Calculated properties

Crystal	Symmetry	System	expt.	Theory	Remark	Result
HgCdBeSe₃	P3m1, trigonal	(112̄0) facet, d_slab = 8.1 Å	-	PBEsol	-	electron affinity 4.33 eV
MoNbB₄	Immm, orthorhombic	-	-	rSCAN	-	D(E) averaged from about 0.4 eV below to about 0.4 eV above EF 0.359 states/eV per atom
PdPt₅Si₃	C2, monoclinic	(100) facet, d_slab = 18.4 Å	-	PBE	-	mean nearest-neighbour (NN) spacing 2.451 angstrom; geometric slab thickness excluding atomic radii 16.36 angstrom; shortest nearest-neighbor distance 2.397 angstrom
VTaN₂	Imm2, orthorhombic	(100) facet, d_slab = 8.6 Å	-	PBE	-	γ_surf 3.06 J/m^2
HfSSe	-	neutral S vacancy in a sheet, 36-atom cell	-	LDA	-	calculated maximum bandgap in the neighbourhood of the Fermi energy 0.786 eV; calculated gap between the highest occupied and lowest unoccupied levels 0.000 eV
MnP-type platinum silicide	-	Bᵢ⁰ defect, Si-rich case, periodic cell with 32 atoms	-	SCAN	doubtful: it includes the strain energy of another functional's geometry	defect formation energy 4.33 eV
CoAg2Cu	C2/m	-	-	PBEsol	-	lowest optical-branch frequency at the BZ center (negative for an imaginary mode) 101.6 cm⁻¹
Hf4CN2	Cmme	neutral C-on-N antisite (site 2 of 2), 28-atom cell	-	PBEsol	-	D(E) averaged from about 0.4 eV below to about 0.4 eV above EF 0.463 states/eV per atom
Ni₄MoV	C2/m, monoclinic	-	-	PBE	-	mean bond length at the Ni site for 12-fold coordination 2.562 angstrom
SnGeSe₃S	-	free-standing 2D crystal	-	PBE	-	electron affinity 5.58 eV
GaAl₃Sc₄O₁₂	R3, rhombohedral	-	-	PBE	doubtful	me* 1.52 m_0
AlGa₂As₃	Imm2, orthorhombic	(010) facet, d_slab = 12.2 Å	-	PBE	-	ionization potential (IP) 5.08 eV
ZnMg₂CdO₄	Amm2, orthorhombic	-	-	PBEsol	-	B0 112 GPa
Al₂InN₃	-	thin film exposing the (112̄0) face, thickness ≈ 10 Å, indices referred to the ordered cell, Ga substituted for the outermost In	-	PBE	-	ionization potential (IP) 5.52 eV
Ga2SeS	P-3m1	sheet, 1 layer	-	PBEsol+D3(BJ)	doubtful	electron affinity 3.85 eV
Lu4SeS3	Pm-3m	-	-	PBE	-	ΔHf -1.72 eV per atom
cubic aluminium phosphide	-	Hg_Al defect, 1/27 substitution	-	PBE	-	cell length a 5.520 angstrom; ⟨dNN⟩ (dopant site, 4-fold coordination) 2.536 angstrom; relative change in volume per atom 0.766 %
germanium monoselenide	-	Al_Ge defect in a sheet, 12.5% Al-doped	-	PW91	-	work function 3.76 eV
wurtzite silver(I) iodide	-	Zn_Ag defect, 25% Zn-doped	undoped AgI (P63mc): band gap 2.8 eV	PBEsol	-	calculated maximum bandgap in the neighbourhood of the Fermi energy 0.339 eV; calculated gap between the highest occupied and lowest unoccupied levels 0.000 eV
Nb₂CN	Pmmn, orthorhombic	-	-	r2SCAN+rVV10	-	D(E) averaged from about 0.2 eV below to about 0.2 eV above EF 0.396 states/eV per atom
HfTe2	P-3m1	under -2% of biaxial strain in the (0001) plane	-	LDA	-	D(E) averaged from about 0.4 eV below to about 0.4 eV above EF 0.323 states/eV per atom
Ta₂HfV₂C₅	Imm2, orthorhombic	(010) facet, d_slab = 8.8 Å	-	PBEsol	-	D(E) averaged from about 0.2 eV below to about 0.2 eV above EF 0.434 states/eV per atom
Sc₅YN₆	C2/m, monoclinic	(100) facet, d_slab = 9.7 Å	-	PBE	-	calculated VBM–CBM gap 0.43 eV
face-centered cubic gold	-	Ni_Au defect, 1/27 substitution	-	PBE	-	substitutional energy 0.19 eV
wurtzite indium(III) nitride	-	C_N defect, 1/18 substitution	-	PBEsol	-	calculated gap between the highest occupied and lowest unoccupied levels 0.000 eV
ordered Sc₀.₅Al₀.₅N	C2/m, monoclinic	V_N⁰ defect (next to 2 Al and 4 Sc), 24-atom supercell, referenced to the pure elements	-	PBEsol	-	defect formation energy 3.77 eV
CdHfAs2O8	I-4m2	-	-	MACE-MPA-0 (machine-learned potential)	-	atomic volume 12.7 Å^3/atom
Bi2Sb2SSe5	Pm	-	-	PBE+D3(BJ)	-	ΔHf -0.34 eV per atom
rock-salt lead(II) selenide	Fm3̄m, cubic	(110) facet, d_slab = 8.7 Å	bulk PbSe (Fm-3m): band gap 0.27 eV (powder, diffuse reflectance)	PBE	-	calculated VBM–CBM gap 0.99 eV
ordered W₀.₅Mo₀.₅N	Cm, monoclinic	-	-	PBE	-	D(E) averaged from about 0.4 eV below to about 0.4 eV above EF 0.527 states/eV per atom
lithium aluminum disulfide	P3m1, trigonal	(112̄0) facet, d_slab = 11.3 Å	-	rev-vdW-DF2	doubtful: it includes the strain energy of another functional's geometry	γ_surf 0.42 J/m^2
Sn₃SiGeC₃	P3m1, trigonal	-	-	LDA	-	D(E) averaged from about 0.4 eV below to about 0.4 eV above EF 0.204 states/eV per atom